DFT results

Ba2MgCu in R3m by DFT (PBEsol) => bulk resistivity at room temperature 49.4 μΩ-cm
α-Ta, uniaxial strain ∥ [111]: -1.2% by r2SCAN meta-GGA => bulk resistivity at room temperature 14.3 μΩ-cm [measured: unstrained Ta (Im-3m): resistivity = 12.5 μΩ cm]
Pt3Al in No. 187 by r2SCAN meta-GGA => bulk resistivity at room temperature 6.2 μΩ-cm
TaTi4C5 in No. 87 by r2SCAN meta-GGA => bulk resistivity at room temperature 14.0 μΩ-cm
Nb2WMo in No. 225 by DFT (PBEsol) => bulk resistivity at room temperature 4.1 μΩ-cm
SrZn2GaGe in No. 107 by DFT (PBEsol) => bulk resistivity at room temperature 17.3 μΩ-cm
ZnTi2Mo in No. 123 by DFT (PBEsol) => bulk resistivity at room temperature 29.7 μΩ-cm
HfCoGa5 in No. 123 by r2SCAN meta-GGA => bulk resistivity at room temperature 16.2 μΩ-cm
trigonal BaSi2 in P-3m1, -2.4% uniaxial strain along [11-20], other dimensions held by r2SCAN meta-GGA => bulk resistivity at room temperature 30.1 μΩ-cm
LaPd2Au4 in No. 139, in the SrPd2Au4 lattice by DFT (PBEsol) => bulk resistivity at room temperature 13.1 μΩ-cm
ZrAu in No. 123 by DFT (PBEsol) => bulk resistivity at room temperature 20.5 μΩ-cm
WP in I41md by r2SCAN meta-GGA => bulk resistivity at room temperature 27.2 μΩ-cm [measured: WP (orthorhombic MnP-type (B31), Pnma): resistivity = 40 μΩ cm (single crystal, 295 K, four-probe resistivity)]
Ti3Ta3Al2C4 in No. 156 by DFT (PBEsol) => bulk resistivity at room temperature 34.2 μΩ-cm
Cu3Ge in P4/mmm, on the lattice of Pd3Ge by DFT (PBEsol) => bulk resistivity at room temperature 16.7 μΩ-cm
Sc2AsTe in P63/mmc by DFT (PBEsol) => bulk resistivity at room temperature 24.4 μΩ-cm
Ca2PdRh in No. 225 by r2SCAN meta-GGA => bulk resistivity at room temperature 4.5 μΩ-cm
RuCoNiAl3 in P4mm, -1% biaxial strain in the (001) plane by r2SCAN meta-GGA => bulk resistivity at room temperature 8.9 μΩ-cm
Be in No. 194, under +5.4% shear between [0001] and [11-20] by r2SCAN meta-GGA => bulk resistivity at room temperature 3.4 μΩ-cm [measured: unstrained Be (α hcp, P63/mmc): resistivity = 4 μΩ cm (293 K)]
Sc4NiIr3 in No. 139 by DFT (PBEsol) => bulk resistivity at room temperature 8.7 μΩ-cm
rock-salt ZrN in Fm-3m, +3% uniaxial strain along [111], other dimensions held by r2SCAN meta-GGA => bulk resistivity at room temperature 17.3 μΩ-cm [measured: unstrained ZrN (fcc, Fm-3m): resistivity = 21 μΩ cm]
Au5Cu in P-62m by DFT (PBEsol) => bulk resistivity at room temperature 3.7 μΩ-cm
VWRuC in No. 187 by r2SCAN meta-GGA => bulk resistivity at room temperature 35.9 μΩ-cm
Cu2Ag in Cmcm by DFT (PBEsol) => bulk resistivity at room temperature 2.8 μΩ-cm
Y3ScPt4 in P4/mmm by r2SCAN meta-GGA => bulk resistivity at room temperature 13.4 μΩ-cm
HfV2N3 in No. 187 by r2SCAN meta-GGA => bulk resistivity at room temperature 44.3 μΩ-cm
PtAu in No. 129 by DFT (PBEsol) => bulk resistivity at room temperature 10.1 μΩ-cm [measured: Au0.5Pt0.5 (alloy): resistivity = 43.5 μΩ cm (quenched single-phase solid solution, approximate maximum near 50% Au)]
Pt in Fm-3m, +3% uniaxial strain along [111], other dimensions held by DFT (PBEsol) => bulk resistivity at room temperature 9.4 μΩ-cm [measured: unstrained Pt (Fm-3m): resistivity = 10.6 μΩ cm (wire)]
LaIrGaN in No. 129, in the LaPtGaN lattice by r2SCAN meta-GGA => bulk resistivity at room temperature 69.8 μΩ-cm
ZrRu4Si3 in No. 123 by DFT (PBEsol) => bulk resistivity at room temperature 29.2 μΩ-cm
delafossite PtCoO2, under +3% shear between [1-100] and [11-20] by DFT (PBEsol) => bulk resistivity at room temperature 3.9 μΩ-cm [measured: unstrained PtCoO2 (R-3m): resistivity = 1.82 μΩ cm (in the basal plane, 295 K, ion-beam-patterned bars)]
HfNiSi4 in No. 166, in the TiNiSi4 lattice by r2SCAN meta-GGA => bulk resistivity at room temperature 26.9 μΩ-cm
Li6InSn in P-6m2 by r2SCAN meta-GGA => bulk resistivity at room temperature 36.5 μΩ-cm